| Compound | Space group | Case | expt. | Method | Remark | Result |
|---|---|---|---|---|---|---|
| LuSe | P63mc | - | - | r²SCAN | - | electronic DOS g(E_F) 1.343 states/eV per atom; mean Fermi velocity ⟨v_F⟩ 2.566 10⁵ m/s |
| Sc4AlGaN6 | C2/m | ε_biax = +0.8% in the (001) plane | - | GGA-PBEsol | - | electron effective mass 0.34 mₑ |
| PbZnSe2 | - | sheet, +3% biaxial strain in its plane | - | PBE0@PBE | doubtful | CBM depth below vacuum 4.99 eV |
| Ga4C | Pm-3m | - | - | GGA-PBE | - | volume 16.9 Å³/atom |
| ordered InSe0.5S0.5 | P-3m1 | - | - | PBE+D2 | doubtful: it includes the strain energy of another functional's geometry | formation energy per atom -0.34 eV atom⁻¹ |
| huntite-type YGa3B4O12 | - | - | - | MACE-MPA-0 (machine-learned potential) | - | volume 9.9 Å³/atom |
| Sb2S2Te | I4/mmm | - | - | rSCAN | doubtful | mean density of states in a window of roughly ±0.2 eV centred on E_F 0.115 states/eV per atom |
| NaTiSSe | Pmm2 | - | - | LDA | - | magnetic moment 0.19 Bohr magnetons per atom |
| MgScGaC2 | P-4m2 | - | - | r²SCAN | without LO-TO splitting | highest optical phonon frequency at Γ 544 cm^-1 |
| Ba2ZrPbO6 | P4/mmm | -1.5% uniaxial strain along [001] | - | GGA-PBEsol | - | lattice parameter along the a axis 4.247 Å; unit cell dimension c 8.297 Å; D_calc 7.423 g/cm^3; average nearest-neighbor distance 2.263 Å; distance from oxygen to the closest atom in its first coordination shell 2.031 Å; maximum first-shell O–neighbour separation r_max 2.124 Å |
| ordered Ga0.5Al0.5As0.25Sb0.75 | R3m | ε_biax = -1% in the (0001) plane | - | GGA-PBEsol | - | lattice strain Δd/d_0 of the (0001) planes 0.549 % |
| In2GaBAs4 | I-4 | ε_biax = -2% in the (100) plane | - | GGA-PBEsol | - | harmonic average of the effective mass of holes over crystal directions 0.085 mₑ; elastic strain energy 7.003 meV/atom; average in-plane stress (tensile positive) -2.465 GPa |
| ordered CdSn0.5Si0.5O3 | R3 | ε_biax = -2.4% in the (10-10) plane | - | HSE06@PBE | - | calculated energy band gap 3.36 eV |
| LiFeF3 | Cmc21 | +2.4% biaxial strain in the (001) plane | - | mBJ | - | largest atomic spin magnetic moment 3.762 μB |
| Hg2SO4 | P2/c | ε_biax = -3% in the (001) plane | - | vdW-DF2 | - | harmonic average of the effective mass of holes over crystal directions 0.461 mₑ; elastic strain energy 5.135 meV/atom; average in-plane stress (tensile positive) -1.412 GPa |
| 2H-BaMnO3 | P63/mmc | - | ordered moment 1.31 μB (for Mn, 1.7 K, neutron powder diffraction) | r²SCAN | - | largest atomic spin magnetic moment 2.776 μB |